Al2Ta in No. 65 / PET-OMat-S (machine-learned potential) / shear modulus (Hill average): 72.36 GPa / Young's modulus (Hill average): 183.6 GPa
Fe2PdPt in No. 123 / EAM (force field) / shear modulus (Hill average): 58.46 GPa / Young's modulus (Hill average): 159.1 GPa / elastic constant C11: 293.2 GPa / elastic constant C12: 117.5 GPa / elastic constant C13: 169.8 GPa / elastic constant C33: 212.5 GPa
Zr4C3N in Pm-3m / PET-OMAD-S (machine-learned potential) / shear modulus (Hill average): 153.7 GPa / Young's modulus (Hill average): 374.4 GPa / elastic constant C11: 490.5 GPa / elastic constant C12: 86.53 GPa / elastic constant C44: 127.9 GPa / Poisson's ratio (Hill average): 0.218
N8PbSi5 in No. 82 / PET-OMat-S (machine-learned potential) / shear modulus (Hill average): 111.6 GPa / Young's modulus (Hill average): 285.0 GPa / elastic constant C11: 321.2 GPa / elastic constant C12: 153.7 GPa / elastic constant C13: 165.6 GPa / elastic constant C33: 306.8 GPa
2H-WS2 in P63/mmc / rev-vdW-DF2 / shear modulus (Hill average): 43.58 GPa / Young's modulus (Hill average): 105.2 GPa / elastic constant C11: 244.0 GPa / elastic constant C12: 53.73 GPa / elastic constant C13: 10.82 GPa; vs measured: WS2 (P63/mmc): Young's modulus = 302.4 GPa (monolayer)
InN3ScY in No. 156 / DFT-PBEsol / shear modulus (Hill average): 106.0 GPa / Young's modulus (Hill average): 267.0 GPa / elastic constant C11: 355.2 GPa / elastic constant C12: 112.6 GPa / elastic constant C13: 97.65 GPa
TiCoIrAl in Pmmm / MACE-MPA-0 (machine-learned potential) / shear modulus (Hill average): 71.40 GPa / Young's modulus (Hill average): 192.8 GPa / Poisson's ratio (Hill average): 0.350 / longitudinal speed of sound in a polycrystal: 5.566 km/s / transverse speed of sound in a polycrystal: 2.673 km/s / elastic Debye temperature: 375.4 K
AlGa4InN6 in No. 8 / GFN1-xTB (tight binding) / shear modulus (Hill average): 45.56 GPa / Young's modulus (Hill average): 117.6 GPa / Poisson's ratio (Hill average): 0.291 / Vickers hardness (empirical estimate): 6.880 GPa / longitudinal speed of sound in a polycrystal: 5.463 km/s / transverse speed of sound in a polycrystal: 2.967 km/s
NaLaTi2O6 in P4/mmm / DFT-PBE / shear modulus (Hill average): 92.40 GPa / Young's modulus (Hill average): 236.2 GPa / elastic constant C11: 316.9 GPa / elastic constant C12: 87.34 GPa / elastic constant C13: 119.7 GPa
Ag2CoSn in No. 25 / MACE-MPA-0 (machine-learned potential) / shear modulus (Hill average): 25.10 GPa / Young's modulus (Hill average): 69.03 GPa / Poisson's ratio (Hill average): 0.375 / longitudinal speed of sound in a polycrystal: 3.621 km/s / transverse speed of sound in a polycrystal: 1.617 km/s / elastic Debye temperature: 211.2 K
AlLa2O6Y in No. 6 / SevenNet-l3i5 (machine-learned potential) / shear modulus (Hill average): 27.46 GPa / Young's modulus (Hill average): 73.69 GPa
GaYN2 in P-6m2 / DFT-PBEsol / shear modulus (Hill average): 51.35 GPa / Young's modulus (Hill average): 137.3 GPa / elastic constant C11: 190.1 GPa / elastic constant C12: 146.5 GPa / elastic constant C13: 83.47 GPa / elastic constant C33: 255.5 GPa
CoFe2Mn in No. 47 / PET-OMat-S (machine-learned potential) / shear modulus (Hill average): 63.88 GPa / Young's modulus (Hill average): 152.1 GPa
HgLi3 in No. 221, on the lattice of Ag3Hg / MACE-MPA-0 (machine-learned potential) / shear modulus (Hill average): 10.34 GPa / Young's modulus (Hill average): 26.21 GPa / elastic constant C11: 25.03 GPa / elastic constant C12: 15.64 GPa / elastic constant C44: 17.40 GPa / Poisson's ratio (Hill average): 0.267
ordered W0.5Mo0.5S1.5Te0.5 in No. 11 / rVV10 / shear modulus (Hill average): 31.18 GPa / Young's modulus (Hill average): 77.68 GPa / Poisson's ratio (Hill average): 0.246 / hole mass (harmonic mean over directions): 0.972 m_e
Mg4N4V in No. 215 / MACE-MPA-0 (machine-learned potential) / shear modulus (Hill average): 78.36 GPa / Young's modulus (Hill average): 195.2 GPa / elastic constant C11: 248.5 GPa / elastic constant C12: 67.27 GPa / elastic constant C44: 71.10 GPa / Poisson's ratio (Hill average): 0.245
HfTiTa2Si8 in Pm / PET-OMAD-S (machine-learned potential) / shear modulus (Hill average): 83.26 GPa / Young's modulus (Hill average): 210.4 GPa / Poisson's ratio (Hill average): 0.263 / longitudinal speed of sound in a polycrystal: 5.822 km/s / transverse speed of sound in a polycrystal: 3.301 km/s / elastic Debye temperature: 445.9 K
B2 AlRu in Pm-3m, on the lattice of TiRu / PET-MAD-S 1.6 (machine-learned potential) / shear modulus (Hill average): 76.36 GPa / Young's modulus (Hill average): 194.2 GPa / elastic constant C11: 222.4 GPa / elastic constant C12: 101.5 GPa / elastic constant C44: 89.29 GPa / Poisson's ratio (Hill average): 0.272; vs measured: unstrained AlRu (Pm-3m): shear modulus = 106 GPa (polycrystal, experimental column of Table 8), Poisson's ratio = 0.28 (polycrystal, experimental column of Table 8); unstrained AlRu (B2, Pm-3m): Young's modulus = 267 GPa
CdO4SnZn in No. 51 / SevenNet-0 (machine-learned potential) / shear modulus (Hill average): 42.64 GPa / Young's modulus (Hill average): 115.5 GPa
ordered AgAlSe1.5Te0.5 in No. 5 / PET-MAD-S 1.6+D3(BJ) (machine-learned potential) / shear modulus (Hill average): 16.27 GPa / Young's modulus (Hill average): 44.35 GPa
Ag2CuSn in No. 25 / PET-OMAD-S (machine-learned potential) / shear modulus (Hill average): 32.80 GPa / Young's modulus (Hill average): 88.85 GPa
GaIn2N3 in No. 119 / PET-MAD-S 1.6 (machine-learned potential) / shear modulus (Hill average): 69.16 GPa / Young's modulus (Hill average): 180.2 GPa / elastic constant C11: 267.9 GPa / elastic constant C12: 59.08 GPa / elastic constant C13: 126.4 GPa / elastic constant C33: 210.2 GPa
ordered In0.2Ga0.8N in No. 82 / MACE-MPA-0 (machine-learned potential) / shear modulus (Hill average): 86.37 GPa / Young's modulus (Hill average): 216.6 GPa / elastic constant C11: 238.9 GPa / elastic constant C12: 87.24 GPa / elastic constant C13: 114.3 GPa / elastic constant C33: 212.4 GPa
N3PZr in No. 38 / DFT-PBEsol / shear modulus (Hill average): 57.78 GPa / Young's modulus (Hill average): 155.7 GPa / Poisson's ratio (Hill average): 0.347 / longitudinal speed of sound in a polycrystal: 8.104 km/s / transverse speed of sound in a polycrystal: 3.920 km/s
B1 InN / DFT-PBEsol / shear modulus (Hill average): 104.1 GPa / Young's modulus (Hill average): 261.4 GPa / elastic constant C11: 286.2 GPa / elastic constant C12: 123.9 GPa / elastic constant C44: 123.0 GPa
BiSb in No. 160 / PBE+D3(BJ) / shear modulus (Hill average): 24.70 GPa / Young's modulus (Hill average): 61.70 GPa / elastic constant C11: 93.14 GPa / elastic constant C12: 24.20 GPa / elastic constant C13: 25.72 GPa / elastic constant C33: 48.00 GPa
Mn2NiCd in P4/mmm / PET-OMat-S (machine-learned potential) / shear modulus (Hill average): 43.18 GPa / Young's modulus (Hill average): 112.6 GPa / elastic constant C11: 133.3 GPa / elastic constant C12: 58.77 GPa / elastic constant C13: 87.85 GPa / elastic constant C33: 130.2 GPa
1T-HfSe2 in P-3m1 / PBE+D3(BJ) / shear modulus (Hill average): 27.18 GPa / Young's modulus (Hill average): 65.43 GPa / elastic constant C11: 120.3 GPa / elastic constant C12: 23.58 GPa / elastic constant C13: 8.94 GPa
NbO6Pb2Ti in No. 123 / SevenNet-l3i5 (machine-learned potential) / shear modulus (Hill average): 70.36 GPa / Young's modulus (Hill average): 184.3 GPa / elastic constant C11: 285.9 GPa / elastic constant C12: 98.43 GPa / elastic constant C13: 101.0 GPa / elastic constant C33: 278.5 GPa
AgAuPd2 in No. 12 / EAM (force field) / shear modulus (Hill average): 38.94 GPa / Young's modulus (Hill average): 108.2 GPa / Poisson's ratio (Hill average): 0.390 / longitudinal speed of sound in a polycrystal: 3.970 km/s / transverse speed of sound in a polycrystal: 1.688 km/s / elastic Debye temperature: 226.8 K
ScGa2Al2N5 in R3m / SevenNet-l3i5 (machine-learned potential) / shear modulus (Hill average): 66.61 GPa / Young's modulus (Hill average): 177.1 GPa / elastic constant C11: 310.5 GPa / elastic constant C12: 118.4 GPa / elastic constant C13: 86.93 GPa / elastic constant C33: 349.3 GPa
HfSiV in No. 216 / PET-OMat-S (machine-learned potential) / shear modulus (Hill average): 14.04 GPa / Young's modulus (Hill average): 39.78 GPa / elastic constant C11: 91.94 GPa / elastic constant C12: 73.64 GPa / elastic constant C44: 18.71 GPa / Poisson's ratio (Hill average): 0.417